Ce3Zn22 (I41/amd): calculated and measured properties

### Volume
| source | value | notes |
|---|---|---|
| r²SCAN | 16.31 Å³/atom | calculated |
| lab | 17.05 Å³/atom | diffraction |